Computed values

* PtMoTe4 (P-6m2, #187), (0001) plane strained biaxially by +2%, remaining dimensions unchanged: rev-vdW-DF2 (remark: doubtful) elastic strain energy 6.134 meV per atom
* half-Heusler MgCuSn: PBE density of states N(E) averaged over approximately E_F ± 0.2 eV 0.348 states/eV per atom, mean Fermi speed 9.911 10⁵ m/s
* Ga6As (R-3m, #166): BLYP theoretical bandgap energy 0.00 eV
* CdS (P63mc, #186), lattice parameters set to CdSe values: PBE theoretical bandgap energy 0.78 eV [observed: unstrained CdS (wurtzite, P63mc): band gap 2.42 eV (at Γ)]
* CoNi2O3 (P-3m1, #164): PBE atomic volume 9.5 Å3/atom
* Mo4SeTe7 (Pm, #6): optB88-vdW hole effective mass (harmonic mean over directions) 1.366 m_e
* GeRuSe4 (Cmmm, #65): PBE maximum first-shell bond length around ruthenium 2.508 Å
* SnS2, sheet: HSE06@PBE theoretical smallest direct gap 2.631 eV
* GeSb2Te4, freestanding sheet: PBEsol theoretical bandgap energy 0.37 eV
* LuN (Fm-3m): PBEsol (remark: without LO-TO splitting) highest phonon wavenumber at q = 0 (without LO–TO splitting) 236 1/cm [observed: LuN (Fm-3m): highest zone-centre phonon 273 cm⁻¹ (film, far-infrared FTIR)]
* AuAgSn2 (P-6m2, #187): PBE atomic volume 23.9 Å3/atom
* NbW3S5Se3 (Pm, #6): PBE+D3(BJ) atomic volume 18.6 Å3/atom
* WMo3S8 (Imm2), -3% uniaxial strain along [001]: PET-OMat-S+D3(BJ) (machine-learned potential) elastic strain energy 10.42 meV per atom, uniaxial normal stress (compression negative) -6.442 GPa
* PbHgSSe (P-6m2, #187): PBE+D3(BJ) density of states N(E) averaged over approximately E_F ± 0.2 eV 0.191 states/eV per atom
* ScIn2Ga3N6 (P31m), on the lattice of ScIn2Al3N6: PBEsol (remark: doubtful) hole effective mass (harmonic mean over directions) 1.401 m_e
* InGaAsSb (Pmm2, #25), +2.4% strain along the [100] axis, no transverse cell relaxation: PET-OMAD-S (machine-learned potential) elastic strain energy 4.315 meV per atom, uniaxial normal stress (compression negative) 1.948 GPa
* Sn3GeS8, sheet, +1% uniaxial strain along a shortest lattice vector: PBEsol elastic strain energy 0.697 meV per atom, uniaxial stress (tension positive) 0.702 N/m
* CoGe (R-3m), -0.5% biaxial strain in the (11-20) plane: PBE total magnetic moment per atom 0.12 Bohr magnetons per atom
* CoAlO3 (R-3, #148): PBE average electron effective mass 1.76 m_e
* SbGa2AlN4 (P-42m, #111): PBE theoretical bandgap energy 0.00 eV
* SiC (P63mc, #186): HSE06@PBE theoretical smallest direct gap 4.136 eV [observed: SiC (3C, F-43m): smallest direct gap 6.0 eV (298 K)]
* PbI2, sheet, -1% biaxial strain in its plane: PBE0@PBE theoretical smallest direct gap 4.312 eV
* IrGe (Pnma, #62), (001) plane strained biaxially by +1%, remaining dimensions unchanged: LDA density of states N(E) averaged over approximately E_F ± 0.2 eV 0.541 states/eV per atom
* Sc2Al (P63/mmc, #194): AM05 density of states N(E) averaged over approximately E_F ± 0.2 eV 1.222 states/eV per atom